DFT results

Within rSCAN, Co₂TaSb₂ (P3̄m1) is found to have a DOS within ~0.2 eV of EF of 0.602 states/eV per atom.
Rh3Cu (P4/mmm) was studied in HSE06, where its DOS within ~0.2 eV of EF equals 0.709 states/eV per atom and its average Fermi velocity equals 5.039 10⁵ m/s.
rutile VO₂ was studied in LDA, where its DOS within ~0.2 eV of EF equals 0.534 states/eV per atom, its spin polarization near the Fermi level equals 73.86 % and its highest spin magnetic moment among all atomic sites equals 1.078 μB.
PbSnSr₂Si (Pm) (+1.2% isotropic strain within the (010) plane) was studied in optB88-vdW, where its DOS within ~0.2 eV of EF equals 0.506 states/eV per atom, its strain energy equals 2.172 meV per atom and its average in-plane stress (tensile positive) equals 0.707 GPa.
AlTi₂N MAX phase (ε_[11̄00] = +2%, uniaxial) was studied in LDA, where its DOS within ~0.2 eV of EF equals 0.454 states/eV per atom, its strain energy equals 4.554 meV per atom and its σ_uniaxial (tensile > 0) equals 5.796 GPa.
Pd₃ScMg₂ (P4/mmm) (+3% [110] uniaxial strain, lateral dimensions fixed) was studied in LDA, where its DOS within ~0.2 eV of EF equals 0.477 states/eV per atom.
Within WC, Ga₂Ni₂La (I4/mmm) (lattice fixed to that of LaAg₂Ga₂) is found to have a DOS within ~0.2 eV of EF of 0.820 states/eV per atom.
Ti₃C (Immm) was studied in r2SCAN, where its DOS within ~0.2 eV of EF equals 0.865 states/eV per atom, its average Fermi velocity equals 2.513 10⁵ m/s, its Drude plasma energy ħω_p averaged over directions equals 3.491 eV and its (ρλ)_avg over directions equals 11.60 10⁻¹⁶ Ω m².
Within LDA, BiZn₂Pb₂SbF₂ (P4mm) is found to have a DOS within ~0.2 eV of EF of 0.185 states/eV per atom.
TaO (R-3m) (at 16 GPa) was studied in r2SCAN, where its DOS within ~0.2 eV of EF equals 0.379 states/eV per atom and its average Fermi velocity equals 8.621 10⁵ m/s.
Cu (Fm3̄m) was studied in SCAN+rVV10, where its DOS within ~0.2 eV of EF equals 0.282 states/eV per atom, its average Fermi velocity equals 11.44 10⁵ m/s, its Drude plasma energy ħω_p averaged over directions equals 9.353 eV and its (ρλ)_avg over directions equals 6.469 10⁻¹⁶ Ω m². Measurements on it find a plasma energy of 8.8 eV (Drude fit to optical data).
Within r2SCAN, hexagonal WC (P6̄m2) ([0001], [112̄0] shear strain component = +6.75%) is found to have a DOS within ~0.2 eV of EF of 0.144 states/eV per atom, a strain energy of 46.46 meV per atom and a shear component of the stress tensor of 20.89 GPa.
Within PBEsol, Sc2MoB6 (P6/mmm) is found to have a DOS within ~0.2 eV of EF of 0.140 states/eV per atom, a Hill-averaged shear modulus GH of 234.9 GPa, a Young's modulus (Voigt–Reuss–Hill average) of 532.6 GPa, an elastic stiffness c11 of 599.8 GPa, an elastic stiffness c12 of 48.89 GPa and an elastic stiffness c13 of 124.3 GPa.
W₂Ta₂CN₃ (Pm) was studied in LDA, where its DOS within ~0.2 eV of EF equals 0.251 states/eV per atom.
W₅Ta (Cmmm) (-3.6% [001] uniaxial strain, lateral dimensions fixed) was studied in HSE06, where its DOS within ~0.2 eV of EF equals 0.259 states/eV per atom, its strain energy equals 35.62 meV per atom and its σ_uniaxial (tensile > 0) equals -20.35 GPa.
NiPt₄Co (P4/mmm) was studied in HSE06, where its DOS within ~0.2 eV of EF equals 0.348 states/eV per atom, its spin polarization near the Fermi level equals -14.84 % and its highest spin magnetic moment among all atomic sites equals 2.447 μB.
Ga₂Ir₂YMg (P3̄m1) was studied in r2SCAN+rVV10, where its DOS within ~0.2 eV of EF equals 0.240 states/eV per atom.
Within WC, EuInAlGe2 (P3m1) (remark: doubtful) is found to have a DOS within ~0.2 eV of EF of 0.768 states/eV per atom.
Ag₂RuW (I4̄m2) was studied in TASK, where its DOS within ~0.2 eV of EF equals 0.562 states/eV per atom and its average Fermi velocity equals 3.032 10⁵ m/s.
Within HSEsol, Cu₃Li (Pm3̄m) is found to have a DOS within ~0.2 eV of EF of 0.293 states/eV per atom.
Within PBEsol, ZrSiCSn (P3m1) is found to have a DOS within ~0.2 eV of EF of 0.546 states/eV per atom and an average Fermi velocity of 2.678 10⁵ m/s.
Within vdW-DF-C09, VZrCN (P4/nmm) (on the lattice of VTiCN) is found to have a DOS within ~0.2 eV of EF of 0.456 states/eV per atom.
GaV₄SiN₂ (P6̄m2) was studied in TM, where its DOS within ~0.2 eV of EF equals 0.839 states/eV per atom.
Within LAK, Au₂CaBa (P4/mmm) is found to have a DOS within ~0.2 eV of EF of 0.733 states/eV per atom.